First-principles data

BiSbSeTe2 (space group P2/m), 2D sheet, 1 ML by optB88-vdW → heat of formation -0.20 eV per atom
Al4As2PSb (space group Pm) by PBE+D3 → heat of formation -0.42 eV per atom
Ga4Sr (space group I4/mmm) by rev-vdW-DF2 (remark: doubtful: it includes the strain energy of another functional's geometry) → heat of formation -0.44 eV per atom
AgBr2Cu (space group R3m) by GGA-PBEsol → heat of formation -0.34 eV per atom
MoTe2 (space group P2_1/m) by PET-MAD-S 1.6 (machine-learned potential) (remark: doubtful: it includes the strain energy of another functional's geometry) → heat of formation -0.27 eV per atom; vs experiment: formation enthalpy = -84 kJ/mol (powder, 298.15 K, quoted from O'Hare and Hope)
Mg2Zn3CdO6 (space group Cm) by SevenNet-l3i5 (machine-learned potential) → heat of formation -1.75 eV per atom
As3Ga2In2P (space group Fmm2) by PET-OMAD-S (machine-learned potential) → heat of formation -0.25 eV per atom
HgS2Zn (space group P3m1) by PBEsol+D3(BJ) (remark: doubtful: it includes the strain energy of another functional's geometry) → heat of formation -0.53 eV per atom